Simulation summary

[v2-sregTM] CuF (space group I4/mmm): calculated band gap Eg = 0.00 eV
[HISS] CuPbBi (space group #216), under 3 GPa: calculated band gap Eg = 0.00 eV
[HSE] scandium sesquioxide (space group #148): calculated band gap Eg = 5.92 eV; vs experiment: Sc2O3 (Ia-3): band gap 6.0 eV (approximate)
[r2SCAN+SOC] AgInTe₂O₈ (space group #12), +3% biaxial strain parallel to (001), zero out-of-plane strain: calculated band gap Eg = 0.41 eV
[r2SCAN+SOC] HfZrSn (space group #129): calculated band gap Eg = 0.00 eV
[TPSSh] In2GaAl2N5 (space group I-4m2): calculated band gap Eg = 1.67 eV
[HSE12] germanium monophosphide (space group #164): calculated band gap Eg = 0.00 eV; vs experiment: GeP (C2/m): band gap 0.9 eV
[optB86b-vdW] AgLi2PS4 (space group I-42m), +2.25% shear strain between [100] and [001]: calculated band gap Eg = 2.05 eV
[HISS] KNa₂BiBr₆ (space group #146), +1.6% (0001) biaxial strain: calculated band gap Eg = 4.83 eV
[r²SCAN] Cu2TlAlS3Se (space group P1): calculated band gap Eg = 0.28 eV
[HSE] Ba₂HfS₂Se₂ (space group #139): calculated band gap Eg = 1.44 eV
[PBEsol+DMFT] Ti₄RhAu (space group #123): calculated band gap Eg = 0.00 eV